1. SnTaBa2O6 [P4/mmm, #123], under 12 GPa pressure: r²SCAN a 4.046 angstrom, c-axis length 8.119 angstrom, ρ 8.373 g/cm³, mean nearest-neighbour distance 2.178 angstrom, shortest bond length from O to its first coordination sphere 1.980 angstrom, largest O–ligand distance in the first coordination shell 2.023 angstrom
2. CdB2GeO6 [R-3, #148]: r²SCAN a 4.695 angstrom, c-axis length 15.23 angstrom, ρ 5.185 g/cm³, mean nearest-neighbour distance 1.521 angstrom
3. FeBe3 [P4/mmm], -1.6% uniaxial strain along [110]: GGA-PBEsol (remark: not the ground state) a 3.153 angstrom, c-axis length 3.283 angstrom, ρ 4.217 g/cm³, mean nearest-neighbour distance 2.215 angstrom, shortest bond length from Fe to its first coordination sphere 2.215 angstrom, largest Fe–ligand distance in the first coordination shell 2.276 angstrom
4. Si7C [Pmm2, #25], -2.4% uniaxial deformation along [010]: r²SCAN a 3.638 angstrom, unit cell dimension b 7.176 angstrom, c-axis length 5.216 angstrom, ρ 2.545 g/cm³, mean nearest-neighbour distance 2.124 angstrom, shortest bond length from Si to its first coordination sphere 1.921 angstrom
5. MoSrF6 [C2/m, #12], under biaxial strain of -0.75% in the (100) plane: GGA-PBEsol a 7.002 angstrom, unit cell dimension b 6.519 angstrom, c-axis length 5.413 angstrom, ρ 4.256 g/cm³, mean nearest-neighbour distance 2.011 angstrom, shortest bond length from F to its first coordination sphere 1.927 angstrom
6. Ag2H6N2IBr [Pm, #6]: r²SCAN a 4.406 angstrom, unit cell dimension b 6.039 angstrom, c-axis length 6.965 angstrom, ρ 4.124 g/cm³, mean nearest-neighbour distance 1.483 angstrom, conventional-cell β 97.22 degrees
7. Ga2PAs [P3m1], +1% biaxial strain in the (0001) plane: r²SCAN a 3.955 angstrom, c-axis length 6.441 angstrom, ρ 4.669 g/cm³, mean nearest-neighbour distance 2.397 angstrom, shortest bond length from P to its first coordination sphere 2.373 angstrom, largest P–ligand distance in the first coordination shell 2.405 angstrom
8. cubic inverse perovskite Ca3GeO: HSE a 4.717 angstrom, ρ 3.305 g/cm³, mean nearest-neighbour distance 2.554 angstrom, shortest bond length from O to its first coordination sphere 2.358 angstrom, largest O–ligand distance in the first coordination shell 2.358 angstrom; vs experiment: a = 4.728 Å (diffraction)
9. TiPdAl [P63/mmc], +2% biaxial strain in the (0001) plane: r²SCAN a 4.543 angstrom, c-axis length 5.215 angstrom, ρ 6.460 g/cm³, mean nearest-neighbour distance 2.608 angstrom, shortest bond length from Pd to its first coordination sphere 2.608 angstrom, largest Pd–ligand distance in the first coordination shell 2.929 angstrom
10. TaBiBa2O6 [R-3, #148]: r²SCAN a 6.094 angstrom, c-axis length 14.72 angstrom, ρ 8.005 g/cm³, mean nearest-neighbour distance 2.177 angstrom, average distance from Ba to its 3 nearest neighbors 2.728 angstrom
11. Au4V [I4/mmm, #139], under biaxial strain of -1.5% in the (001) plane: r²SCAN a 2.810 angstrom, c-axis length 20.95 angstrom, ρ 16.84 g/cm³, mean nearest-neighbour distance 2.770 angstrom, shortest bond length from Au to its first coordination sphere 2.743 angstrom, largest Au–ligand distance in the first coordination shell 2.994 angstrom
12. AgGaTe2 [I-42d]: r²SCAN a 6.364 angstrom, c-axis length 12.13 angstrom, ρ 5.852 g/cm³, mean nearest-neighbour distance 2.679 angstrom; vs experiment: a = 6.301, c = 11.96 Å (chalcopyrite, 298 K), density = 6.05 g/cm³ (chalcopyrite, X-ray)
13. SiC [P-6m2, #187], -1% uniaxial deformation along [11-20]: r2SCAN+rVV10 a 3.078 angstrom, c-axis length 6.830 angstrom, ρ 2.392 g/cm³, mean nearest-neighbour distance 1.770 angstrom, shortest bond length from C to its first coordination sphere 1.769 angstrom, largest C–ligand distance in the first coordination shell 1.776 angstrom; vs experiment: unstrained SiC (phase not stated): density = 3.21 g/cm³ (pore-free)
14. chalcopyrite MgGeP2, +0.8% uniaxial deformation along [001]: r²SCAN a 5.749 angstrom, c-axis length 10.70 angstrom, ρ 2.984 g/cm³, mean nearest-neighbour distance 2.386 angstrom, shortest bond length from Mg to its first coordination sphere 2.540 angstrom, largest Mg–ligand distance in the first coordination shell 2.540 angstrom; vs experiment: unstrained MgGeP2 (sphalerite, F-43m): density = 2.92 g/cm³ (298 K, X-ray)
15. Zn2SnCd2Te5 [Imm2, #44]: r²SCAN a 4.488 angstrom, unit cell dimension b 23.03 angstrom, c-axis length 6.631 angstrom, ρ 5.389 g/cm³, mean nearest-neighbour distance 2.739 angstrom
16. LaScPt2Zn [I-4m2], +3% biaxial strain in the (001) plane: r²SCAN a 4.215 angstrom, c-axis length 12.04 angstrom, ρ 9.926 g/cm³, mean nearest-neighbour distance 2.800 angstrom, shortest bond length from Zn to its first coordination sphere 2.682 angstrom, largest Zn–ligand distance in the first coordination shell 2.981 angstrom